Simulation summary

With GGA-PBEsol, we obtain for Hf$_2$NbV$_5$S$_{12}$ (P1) ((001) plane strained biaxially by +3.6%, remaining dimensions unchanged) (remark: without LO-TO splitting) a top zone-centre optical mode of 420 cm⁻¹. Calculations on YAgP (P$\bar{6}$m2) with GGA-PBEsol yield an elastic Debye temperature θ$_D$ of 331.3 K. Calculations on Hf$_2$N$_2$Se (P6$_3$/mmc) with PET-OMat-S (machine-learned potential) yield an elastic Debye temperature θ$_D$ of 366.1 K. Calculations on Sc$_2$S$_3$ (C2/m) with PET-OMat-S (machine-learned potential) yield an average volume per atom of 21.4 Å^3/atom. With GGA-PBEsol, we obtain for MgCdZn$_3$S$_5$ (R3m) (-2% strain applied along the [1$\bar{1}$00] axis) a strain energy of 1.869 meV/atom and a longitudinal stress in uniaxial tension (+) or compression (−) of -1.408 GPa. Calculations on Mg$_2$LuAg (F$\bar{4}$3m) with GGA-PBEsol yield an electrical resistivity at 300 K of 18.3 μΩ cm. Calculations on Ga$_3$AlAsSb$_3$ (Pmm2) with HLE17 (remark: doubtful: the gap is so narrow that the bands may be inverted) yield a directionally averaged hole effective mass (harmonic mean) of 0.059 m_0. Calculations on HgPb$_2$Sn$_2$Te$_5$ (Imm2) with GGA-PBEsol (remark: without LO-TO splitting) yield a top zone-centre optical mode of 118 cm⁻¹. Calculations on EuGe2-type BaSi$_2$ (under 6 GPa) with OFR2 yield an average volume per atom of 22.7 Å^3/atom. When BaSi2 (P-3m1) at ambient pressure is measured, the volume is 25.20 Å³/atom (diffraction). With r²SCAN, we obtain for Mg$_4$ZnSe$_5$ (I$\bar{4}$m2) an average volume per atom of 25.6 Å^3/atom. Calculations on Tl2Ga2S3Te (P3m1) with HLE17 yield an electron effective mass m* of 0.20 m_0. With HSE, we obtain for Sr$_3$CaS$_4$ (Pm$\bar{3}$m) a computed minimum direct band gap of 3.412 eV. With GGA-PBEsol, we obtain for Zn$_2$SbTe (Amm2) (constrained to the Cu$_2$SbTe lattice) a nearest-neighbor distance averaged over all atoms of 2.590 Å and an average distance from the Zn site to its 7 nearest neighbors of 2.711 Å. With HSE, we obtain for Cd3ZnSe3Te (Cm) (at 1.5 GPa) a computed E$_g$ of 1.40 eV. With PET-OMat-S (machine-learned potential), we obtain for SrPdGe$_3$ (I4mm) an average volume per atom of 21.3 Å^3/atom. Calculations on KBa$_2$BiO$_5$ (Immm) ((010) plane strained biaxially by -3%, remaining dimensions unchanged) with r²SCAN yield a lowest zone-centre optic mode frequency (negative when imaginary) of 41.04 cm⁻¹, an average high-frequency dielectric constant of 3.900 and an orientationally averaged refractive index in the long-wavelength limit of 1.975.